1. sodium lanthanum double tungstate (NaLaW2O8) [I-4], +2% uniaxial strain along [001]: PET-OMat-S (machine-learned potential) atomic volume 14.6 Å^3/atom
2. cadmium(II) sulfide (CdS) [P6_3mc], -0.5% biaxial strain in the (10-10) plane: LDA atomic volume 24.3 Å^3/atom [experiment: unstrained CdS (F-43m): volume 24.81 Å³/atom (diffraction)]
3. double perovskite Bi2CrFeO6: PBEsol (remark: not the ground state) atomic volume 11.9 Å^3/atom
4. Ga2PAs [P3m1], at 4.5 GPa: GFN1-xTB (tight binding) atomic volume 21.8 Å^3/atom
5. NiAs-type SnCu [P6_3/mmc], at 3 GPa: SevenNet-0 (machine-learned potential) atomic volume 18.7 Å^3/atom [experiment: SnCu (P63/mmc) at ambient pressure: volume 19.33 Å³/atom (diffraction)]
6. GaAl2PAs2 [P3m1]: PET-MAD-S 1.6 (machine-learned potential) atomic volume 22.0 Å^3/atom
7. Cu2PbTiO4 [I-4m2], at 5 GPa: PBE atomic volume 12.7 Å^3/atom
8. Mg4S3Te [Cm]: revPBE atomic volume 26.2 Å^3/atom
9. V2GeO4F2 [Pnma], -2% biaxial strain in the (100) plane: PET-OMat-S (machine-learned potential) atomic volume 11.8 Å^3/atom [experiment: unstrained V2GeO4F2 (Pnma): volume 11.33 Å³/atom (diffraction)]
10. LiAgF4 [P2_1/c], +3% uniaxial strain along [100]: PET-MAD-S 1.6+D3(BJ) (machine-learned potential) atomic volume 12.8 Å^3/atom
11. Bi2TeI [R-3m], -3.6% biaxial strain in the (0001) plane: PET-MAD-S 1.6+D3(BJ) (machine-learned potential) atomic volume 36.6 Å^3/atom
12. Mg3MnO4 [Pm-3m]: PBEsol atomic volume 9.7 Å^3/atom
13. B1 rubidium iodide: MS2 atomic volume 51.1 Å^3/atom [experiment: volume 49.47 Å³/atom (diffraction)]
14. Pb2AlNbO6 [P4/mmm]: PBE atomic volume 12.5 Å^3/atom
15. SnGe [I-4m2]: MACE-MPA-0 (machine-learned potential) atomic volume 23.7 Å^3/atom
16. CoNiSi4 [P4/mmm], +2% uniaxial strain along [001]: PET-OMat-S (machine-learned potential) atomic volume 13.0 Å^3/atom
17. Cs2HgS2 [Pbam], +2.4% biaxial strain in the (010) plane: LDA atomic volume 33.3 Å^3/atom
18. WCrSe4 [P-6m2]: rev-vdW-DF2 atomic volume 19.7 Å^3/atom
19. FePt3 [P4/mmm], -0.8% uniaxial strain along [001]: SevenNet-0 (machine-learned potential) atomic volume 14.6 Å^3/atom [experiment: unstrained FePt3 (Pm-3m): volume 14.42 Å³/atom (diffraction)]
20. TiSnSe4 [P2/m], at 4 GPa: LDA atomic volume 21.4 Å^3/atom
21. Lu2Ni3Si5 [Ibam]: PBE atomic volume 14.6 Å^3/atom
22. CsRbSnBrI5 [Imm2]: PBEsol atomic volume 41.3 Å^3/atom
23. ZrWB4 [P-6m2]: PET-OMat-S (machine-learned potential) atomic volume 10.1 Å^3/atom
24. RuWO5 [Amm2], +1.5% biaxial strain in the (010) plane: CHGNet 0.3.0 (machine-learned potential) atomic volume 13.7 Å^3/atom
25. rutile titanium(IV) oxide [P4_2/mnm]: PET-OMat-S (machine-learned potential) atomic volume 10.7 Å^3/atom [experiment: volume 10.41 Å³/atom (diffraction)]
26. PdAuSn2 [P-3m1], +0.75% uniaxial strain along [0001]: PET-OMat-S (machine-learned potential) atomic volume 22.2 Å^3/atom
27. WSiC2 [P3m1], P3m1 order with 12% unlike pairs: PBEsol atomic volume 11.5 Å^3/atom
28. PtSSe [P3m1], P3m1 order with 40% unlike pairs: rev-vdW-DF2 (remark: doubtful: it relaxed to a cell whose proportions differ from the given one's by over 8%) atomic volume 20.2 Å^3/atom
29. KRbBi2F8 [P2/m]: PBEsol atomic volume 17.6 Å^3/atom
30. La3Ni3P7 [Amm2]: PBE atomic volume 17.3 Å^3/atom
31. Pd2TeSe [P-6m2], at 2 GPa: PET-MAD-S 1.6 (machine-learned potential) atomic volume 23.8 Å^3/atom
32. trilithium phosphide (Li3P) [P6/mmm]: PBE atomic volume 19.7 Å^3/atom [experiment: Li3P (P63/mmc): volume 14.63 Å³/atom (167 K, diffraction)]